Computed values

At the SevenNet-0 (machine-learned potential) level, CaNiO2 [P4/mmm] (external pressure of 8 GPa) shows a volume per atom of 11.3 Å3/atom.

According to BEEF-vdW, In2SnC [P63/mmc] has a ΔH_f of 0.67 eV atom⁻¹.

At the HSE06+D3 level, Pb4H6Cl10Si4 [P-1] (at 4.5 GPa) shows a volume per atom of 20.0 Å3/atom.

At the MACE-MPA-0 (machine-learned potential) level, SnSiFe6Ge4 [P6/mmm] shows a ΔH_f of -0.10 eV atom⁻¹.

According to DFT-PBEsol, delafossite ScCuO2 [R-3m] (+4.5% (11-20) biaxial strain, out-of-plane dimension fixed) has a strain energy of 57.15 meV atom⁻¹ and an avg. in-plane stress (+ = tension) of 14.86 GPa.

At the PBEsol+SOC level, URh2Si2 [Fmmm] shows a near-Fermi-level density of states (DOS, window half-width ≈ 0.4 eV) of 1.300 states/eV per atom, a largest single-site spin moment (m_max) of 1.297 Bohr magnetons and a largest absolute orbital contribution to an atom's magnetic moment of 1.991 Bohr magnetons. In experiments on URh2Si2 (ThCr2Si2 type, I4/mmm), the ordered moment is 2 μB (for U).

According to DFT-PBEsol, BiTlSeTe [P-6m2] has an elastic-constant Debye temperature T_D of 156.1 K.

According to LAK, Al6N2P3As [P3m1] (remark: doubtful: it includes the strain energy of another functional's geometry) has a ΔH_f of -0.65 eV atom⁻¹.

According to DFT-PBEsol, Ge7Si4C3 [R3m] (+1.6% isotropic strain within the (0001) plane) has a near-Fermi-level density of states (DOS, window half-width ≈ 0.4 eV) of 0.105 states/eV per atom, a strain energy of 4.999 meV atom⁻¹ and an avg. in-plane stress (+ = tension) of 2.939 GPa.

At the HSE06+BSE level, Ca2Nb2O7 [C2/m] (+1% isotropic strain within the (001) plane) shows a binding energy E_b of the lowest-energy direct exciton of 1.631 eV, a lowest bright exciton energy of 4.303 eV and a n(589 nm) with excitonic effects of 1.975. As measured, unstrained Ca2Nb2O7 (P21) has a refractive index of 2.17 (single crystal, greatest principal value).

At the DFT-HSE06 level, Hf3Ti3CoSb2 [P-62m] shows a ΔH_f of -0.41 eV atom⁻¹.

According to HSE12, In5MnPt6 [Immm] has a calculated E_gap of 0.00 eV.

According to DFT-PBEsol, Na3Ba3Sb2Bi [P-62m] has a ΔH_f of -0.85 eV atom⁻¹.

According to DFT-r2SCAN, LaPtNiIn2 [P4/nmm] (remark: doubtful: it includes the strain energy of another functional's geometry) has a ΔH_f of -0.65 eV atom⁻¹.

According to SCAN+rVV10, HfB12 [Fm-3m] has a ΔH_f of -0.20 eV atom⁻¹.

At the DFT-HSE06 level, Hf4CAs [I41md] shows a calculated E_gap of 0.00 eV.

According to PET-OMat-S (machine-learned potential), WIrCu [I4mm] has a volume per atom of 14.3 Å3/atom.

At the DFT-PBEsol level, Ca2LaAg2Al7 [R-3m] shows a ΔH_f of -0.38 eV atom⁻¹.

According to DFT-r2SCAN, Zr2Ru3PtSi2Ge [Amm2] has a ΔH_f of -0.75 eV atom⁻¹.

According to HSE06+D3, NbOBr3 [Aem2] has a volume per atom of 35.6 Å3/atom.

At the LAK level, Al3P2As [C2/m] (C2/m configuration) shows a calculated E_gap of 0.00 eV.

At the DFT-HSE06 level, CdIrSn2 [Cmcm] (remark: doubtful: it includes the strain energy of another functional's geometry) shows a ΔH_f of -0.24 eV atom⁻¹.

According to DFT-r2SCAN, TiNbSb [P4/nmm] has a crystal density of 7.791 g/cm³, a mean NN distance of 2.873 Å, a lattice parameter along the a axis of 3.560 Å, a lattice parameter c of 8.830 Å and a smallest separation between any niobium atom and another atom of 2.888 Å.

According to PET-MAD-S 1.6 (machine-learned potential), SrCaSb [I4/mmm] has a volume per atom of 34.1 Å3/atom.

According to DFT-r2SCAN, ZrPdSi [Pnma] (external pressure of 6 GPa) has a lattice parameter along the a axis of 6.557 Å, a unit cell dimension b of 3.857 Å, a lattice parameter c of 7.538 Å, a crystal density of 7.865 g/cm³, a mean NN distance of 2.550 Å and a minimum first-shell distance around Si of 2.460 Å. Measurements on ZrPdSi (Pnma) find a = 6.59, b = 3.89, c = 7.57 Å (quoted from experiment, on the paper's own axes).

According to PBEsol+DMFT, Fe5RhPd2 [I4/mmm] has a max. long-lived d moment (PM state) of 2.378 Bohr magnetons and a max. instantaneous d moment of 2.689 Bohr magnetons.

According to DFT (LDA), Sb3S2 [I4/mmm] has a ΔH_f of 0.03 eV atom⁻¹.

At the WC level, IrRhSi2 [P21/m] (+1% biaxial strain in the (010) plane) shows a calculated E_gap of 0.00 eV.

At the DFT-PBEsol level, Sn3Si6C [Imm2] (+1% (001) biaxial strain, out-of-plane dimension fixed) (remark: doubtful: the k-mesh, or the interpolation on it, may be too coarse) shows a near-Fermi-level density of states (DOS, window half-width ≈ 0.2 eV) of 0.133 states/eV per atom.

At the DFT-PBEsol level, Na2PbGe2Te4 [C2/m] shows an effective mass of electrons of 0.17 m_0.

According to DFT-HSE06, Pr2HfN2S2 [I4/mmm] has a largest single-site spin moment (m_max) of 1.895 Bohr magnetons.

According to DFT-HSE06, Li5PO [P4/mmm] has an effective mass of electrons of 0.47 m_0.